Ag3Sb in Pmm2
functional: GGA-PBE
lattice parameter a: 3.293 angstrom
b: 4.786 angstrom
c: 5.115 angstrom
lab value: a = 2.979, b = 4.813, c = 5.215 Å (diffraction, on the paper's own axes)

β-Si3N4, cerium replacing silicon, 1 in every 12 substituted
functional: GGA-PBEsol
lattice parameter a: 7.745 angstrom
c: 2.986 angstrom
doped-site bond distance d_avg, averaged over the 4 nearest neighbours: 2.121 angstrom
relative variation of the volume per atom: 6.306 %

hexagonal GeSb4Te7
functional: rVV10
lattice parameter a: 4.378 angstrom
c: 23.95 angstrom
lab value: a = 4.21, c = 23.65 Å (hexagonal)

C40 NbSi2
functional: GGA-PBE
lattice parameter a: 4.810 angstrom
c: 6.608 angstrom
density: 5.609 g/cm3
mean nearest-neighbour distance: 2.588 angstrom
minimum atomic pair distance r_min: 2.571 angstrom
lab value: a = 4.785, c = 6.576 Å (CrSi2 type (C40), X-ray diffraction), density = 5.66 g/cm³ (C40)